formula & space group & case & theory & result & experimental value \\
\hline
Mn$_2$Ti(10$\bar{1}$0) surface & P6$_3$/mmc, no. 194 & - & r2SCAN & work function φ 4.07 eV & - \\
AgAlO$_2$ (silver aluminium oxide) & P6$_3$/mmc, no. 194 & - & r2SCAN+rVV10 & total magnetic moment per atom 0.00 μB/atom & - \\
Rb2C2O4 & Pbam & - & r2SCAN & average volume per atom 16.1 Å³ per atom & volume 16.09 Å³/atom (diffraction) \\
Ga$_2$Gd$_4$O$_9$ & P2$_1$/c, no. 14 & - & HSE06, on the structure from r2SCAN & electronic dielectric constant 3.57 & - \\
InAuCu$_3$ & Pnma, no. 62 & - & r2SCAN & ΔH$_f$ -0.03 eV per atom & - \\
In$_3$Ni & Pnma, no. 62 & - & r2SCAN+rVV10 & theoretical density 8.53 g/cm3; E$_{compound}$ − E$_{competing}$ phases 47 meV per atom; cohesive energy 3.32 eV per atom; DOS at E$_F$ 0.34 per eV per atom & - \\
Mn$_{13}$Ge$_2$ & P$\bar{1}$, no. 2 & - & r2SCAN & largest atomic magnetic moment 3.78 Bohr magnetons; magnetisation μ$_{0M}$ 0.00 T; magnitude of the spin polarization at the Fermi level 0.00 %; energy of the lowest non-ferromagnetic order relative to the ferromagnetic state -148 meV per magnetic atom & - \\
quaternary Heusler SnNiCoMn(110) surface & F$\bar{4}$3m, no. 216 & slab: large & r2SCAN & adsorption energy E$_{ads}$ of H at the r2SCAN level -0.82 eV; r²SCAN adsorption energy of CO -1.88 eV; E$_{ads}$(H) − E$_{ads}$(CO) (r²SCAN) 1.06 eV & - \\
Mg$_3$SbN & Pm$\bar{3}$m, no. 221 & - & r2SCANh & average volume per atom 16.3 Å³ per atom & - \\
PbSi15F64 & P-43m & (111) surface & r2SCAN+rVV10 & specific surface energy 0.13 J m-2 & - \\
Mo$_2$MgO$_4$ & Fd$\bar{3}$m, no. 227 & - & r2SCAN+U & OH* binding free energy ΔG_OH -1.56 eV; η$_{OER}$ 2.21 V; ΔG(OH* → O*) 0.05 eV & - \\
ordered Sn$_{0.5}$Ge$_{0.5}$O$_2$ & Cmmm, no. 65 & pH: 7 & a Pourbaix diagram (r2SCAN, with tabulated energies of ions and oxides) & ΔG$_{pbx}$ (pH 7, 1.23 V) 0.06 eV per atom; atomic fraction lost to dissolution or gas evolution at pH 7 and 1.23 V (excluding O and H) 50 %; volume of oxygen-bearing solid decomposition products relative to the original volume at 1.23 V and pH 7 0.6 & - \\